Calculated properties

Compound & Space group & Case & Theory & Remark & Result & expt. \\
\hline
Zr$_{2}$Hf$_{2}$C & P$\bar{3}$m1 & - & HSEsol & - & N(E) within ~0.2 eV of E$_{F}$ 0.450 states/eV per atom & - \\
Ge2S3 & R-3m & - & r2SCAN+rVV10 & - & frequency of the lowest Γ-point optical mode (negative values denote imaginary frequencies) 63.20 cm-1 & - \\
copper gallium oxide & C2/m & - & r²SCAN & - & average volume per atom 11.0 A^3/atom & CuGaO2 (R-3m): volume = 11.32 Å³/atom (diffraction) \\
ZrRhAuZn & I-4m2 & - & HSEsol & - & Fermi velocity averaged over the Fermi surface 3.045 10⁵ m/s & - \\
Bi$_{3}$SbSe$_{2}$Te$_{4}$ & R3m & - & SevenNet-l3i5+D3(BJ) (machine-learned potential) & - & frequency of the lowest Γ-point optical mode (negative values denote imaginary frequencies) 22.34 cm-1 & - \\
ScSnO2 & C2/m & - & optPBE-vdW & - & N(E) within ~0.4 eV of E$_{F}$ 0.120 states/eV per atom & - \\
ZnRuTi$_{2}$ & P4/mmm & -2% uniaxial deformation along [001] & rev-vdW-DF2 & - & N(E) within ~0.2 eV of E$_{F}$ 0.459 states/eV per atom; Fermi velocity averaged over the Fermi surface 3.286 10⁵ m/s; total energy per atom referenced to zero strain 2.207 meV/atom; applied uniaxial stress (σ > 0 for tension) -2.417 GPa & - \\
NiPt$_{2}$Fe & P4/mmm & under biaxial strain of +0.5% in the (001) plane & r2SCAN+rVV10 & - & total magnetic moment per atom 1.29 μB per atom & - \\
ZnPdY$_{2}$O$_{6}$ & R$\bar{3}$ & - & r²SCAN & - & frequency of the lowest Γ-point optical mode (negative values denote imaginary frequencies) 108.1 cm-1 & - \\
In$_{3}$CuSb$_{2}$Te$_{2}$ & P$\bar{4}$m2 & - & rev-vdW-DF2 & - & heat of formation -0.14 eV per atom & - \\
Mg$_{4}$As$_{2}$O & I4/mmm & - & GGA-PBEsol & - & G$_{H}$ 48.67 GPa; Young's modulus (Voigt–Reuss–Hill average) 121.4 GPa; C$_{11}$ 156.2 GPa; C$_{12}$ 28.37 GPa; C$_{13}$ 52.50 GPa & - \\
Sb$_{2}$Ti$_{4}$O$_{11}$ & C2/m & - & HSE & - & calculated E$_{gap}$ 3.15 eV & - \\
CdHgZn3S5 & Imm2 & - & GGA-PBEsol & - & average volume per atom 21.4 A^3/atom & - \\
γ-GaSe & R3m & - & LDA & doubtful: it includes the strain energy of another functional's geometry & heat of formation -0.56 eV per atom & GaSe (phase not stated): formation enthalpy = -38 kcal/mol (298 K) \\
Hg$_{4}$Ce$_{3}$Sr & Im$\bar{3}$m & - & GGA-PBEsol & - & average volume per atom 27.2 A^3/atom & - \\
Cd$_{2}$SnSSe$_{2}$ & P3m1 & - & GGA-PBEsol & - & average volume per atom 22.7 A^3/atom & - \\